First-principles data

[r2SCAN meta-GGA] KNaSn2Br6 [R3]: volume = 37 Å³ per atom
[r2SCAN meta-GGA] CoPS [P2/m]: volume = 13 Å³ per atom
[r²SCAN+D4] NiAs-type ZrTe [P63/mmc]: volume = 24 Å³ per atom [expt.: volume 22.49 Å³/atom (diffraction)]
[r²SCAN+rVV10] ThOsBe [I41md]: volume = 19 Å³ per atom
[r2SCAN meta-GGA] Hf3HgB4 [R-3m]: volume = 13 Å³ per atom
[r²SCAN+rVV10] K2GaNbS4 [I-42m]: volume = 26 Å³ per atom
[r2SCAN meta-GGA] Hf2Ti4CN [Immm]: volume = 15 Å³ per atom
[HSE06 hybrid DFT] cubic KTaO3: volume = 13 Å³ per atom [expt.: volume 12.69 Å³/atom (298 K, diffraction)]
[r²SCAN+U+rVV10] VBr2 [P-3m1]: volume = 26 Å³ per atom
[r2SCAN meta-GGA] Sn3SeS2 [Pnma]: volume = 27 Å³ per atom
[r²SCAN+rVV10] AgNO2 [Imm2]: volume = 13 Å³ per atom [expt.: volume 14.10 Å³/atom (diffraction)]
[r2SCAN meta-GGA] MgAl2 [P-62m]: volume = 19 Å³ per atom